First-principles data

r2SCAN predicts that TiNiSi-type SnPtLa (Pnma) has a phonon cutoff frequency of 176 cm⁻¹, a mean vibrational frequency of 100 cm⁻¹, a Debye temperature from the mean phonon frequency of 192 K, a largest gap in the phonon spectrum of 10 cm⁻¹, a ZPE of 18.6 meV/atom and a heat capacity per unit mass at constant volume and 298 K of 0.162 J/g·K.
r2SCAN gives Ba3Bi2O7 (I4/mmm) (remark: has imaginary modes; may be too low, without LO-TO splitting) a phonon cutoff frequency of 536 cm⁻¹.
r2SCAN predicts that BaNO3Cl (Pnma, No. 62) has a phonon cutoff frequency of 1467 cm⁻¹, a highest LO phonon frequency at Γ of 1467 cm⁻¹, a mean vibrational frequency of 428 cm⁻¹, a Debye temperature from the mean phonon frequency of 821 K, a largest gap in the phonon spectrum of 487 cm⁻¹ and a ZPE of 79.6 meV/atom.
r2SCAN predicts that Ni20Al3B6 (Fm-3m) has a phonon cutoff frequency of 585 cm⁻¹, a mean vibrational frequency of 289 cm⁻¹, a Debye temperature from the mean phonon frequency of 554 K, a largest gap in the phonon spectrum of 129 cm⁻¹, a ZPE of 53.7 meV/atom and a heat capacity per unit mass at constant volume and 298 K of 0.459 J/g·K.
r2SCAN gives YRh2Ge2 (I4/mmm) a phonon cutoff frequency of 281 cm⁻¹, a mean vibrational frequency of 170 cm⁻¹, a Debye temperature from the mean phonon frequency of 326 K, a largest gap in the phonon spectrum of 31 cm⁻¹, a ZPE of 31.6 meV/atom and a heat capacity per unit mass at constant volume and 298 K of 0.266 J/g·K.
r2SCAN gives BaMg<sub>2</sub>As<sub>2</sub>O<sub>8</sub> (R-3) a phonon cutoff frequency of 914 cm⁻¹, a highest LO phonon frequency at Γ of 914 cm⁻¹, a mean vibrational frequency of 397 cm⁻¹, a Debye temperature from the mean phonon frequency of 762 K, a largest gap in the phonon spectrum of 247 cm⁻¹ and a ZPE of 73.8 meV/atom.
r²SCAN+rVV10 predicts that LiInSe2 (Pna21) has a phonon cutoff frequency of 369 cm⁻¹, a highest LO phonon frequency at Γ of 369 cm⁻¹, a mean vibrational frequency of 181 cm⁻¹, a Debye temperature from the mean phonon frequency of 347 K, a largest gap in the phonon spectrum of 95 cm⁻¹ and a ZPE of 33.7 meV/atom. In experiments on it, the Debye temperature is 265 K (calorimetric, adiabatic microcalorimetry from 2 K).
r²SCAN+rVV10 predicts that V<sub>2</sub>BaK<sub>4</sub>S<sub>8</sub> (Ibam) has a phonon cutoff frequency of 537 cm⁻¹, a highest LO phonon frequency at Γ of 536 cm⁻¹, a mean vibrational frequency of 189 cm⁻¹, a Debye temperature from the mean phonon frequency of 362 K, a largest gap in the phonon spectrum of 203 cm⁻¹ and a ZPE of 35.1 meV/atom.
r2SCAN predicts that monoclinic NiP<sub>2</sub> has a phonon cutoff frequency of 497 cm⁻¹, a mean vibrational frequency of 303 cm⁻¹, a Debye temperature from the mean phonon frequency of 582 K, a largest gap in the phonon spectrum of 26 cm⁻¹, a ZPE of 56.4 meV/atom and a heat capacity per unit mass at constant volume and 298 K of 0.511 J/g·K.
r2SCAN predicts that Ag<sub>3</sub>Na<sub>4</sub>Cl<sub>8</sub> (C2/m) (remark: has imaginary modes; may be too low, without LO-TO splitting) has a phonon cutoff frequency of 258 cm⁻¹.
r2SCAN gives alpha-NaNH<sub>2</sub> a phonon cutoff frequency of 3457 cm⁻¹.
r²SCAN+rVV10 gives LaYIn2Se4 (P2/m) a phonon cutoff frequency of 209 cm⁻¹, a highest LO phonon frequency at Γ of 209 cm⁻¹, a mean vibrational frequency of 102 cm⁻¹, a Debye temperature from the mean phonon frequency of 196 K, a largest gap in the phonon spectrum of 0 cm⁻¹ and a ZPE of 19.0 meV/atom.
r²SCAN+U predicts that Co<sub>5</sub>Sr<sub>6</sub>O<sub>15</sub> (C2) has a phonon cutoff frequency of 681 cm⁻¹, a mean vibrational frequency of 343 cm⁻¹, a Debye temperature from the mean phonon frequency of 659 K, a largest gap in the phonon spectrum of 0 cm⁻¹, a ZPE of 63.9 meV/atom and a heat capacity per unit mass at constant volume and 298 K of 0.475 J/g·K.
r2SCAN predicts that Ca<sub>5</sub>As<sub>4</sub>P<sub>4</sub> (C2/m) has a phonon cutoff frequency of 476 cm⁻¹, a highest LO phonon frequency at Γ of 475 cm⁻¹, a mean vibrational frequency of 198 cm⁻¹, a Debye temperature from the mean phonon frequency of 380 K, a largest gap in the phonon spectrum of 69 cm⁻¹ and a ZPE of 36.9 meV/atom.
r²SCAN+U predicts that NiSnSbO6 (C2/c) has a phonon cutoff frequency of 701 cm⁻¹, a highest LO phonon frequency at Γ of 697 cm⁻¹, a mean vibrational frequency of 366 cm⁻¹, a Debye temperature from the mean phonon frequency of 702 K, a largest gap in the phonon spectrum of 0 cm⁻¹ and a ZPE of 68.1 meV/atom.
r²SCAN+U predicts that CrAuF<sub>6</sub> (R-3) has a phonon cutoff frequency of 544 cm⁻¹, a highest LO phonon frequency at Γ of 544 cm⁻¹, a mean vibrational frequency of 284 cm⁻¹, a Debye temperature from the mean phonon frequency of 545 K, a largest gap in the phonon spectrum of 19 cm⁻¹ and a ZPE of 52.8 meV/atom.